Tl3AsS3 [R3m]; PBEsol; lattice parameter along the a axis: 9.448 angstrom; unit-cell edge length c: 6.973 angstrom; density ρ: 7.248 g/cc; avg. NN distance rNN: 2.586 angstrom; shortest Tl–neighbor distance in the first coordination shell: 3.006 angstrom; longest Tl–neighbour distance in the first coordination sphere: 3.014 angstrom [experiment: a = 9.57, c = 6.991 Å (diffraction), density = 7.18 g/cm³ (ellisite, calculated from X-ray cell)]
orthorhombic MgZnSnO4 [Imma, #74]; PBEsol; formation energy from the elements: -1.97 eV atom⁻¹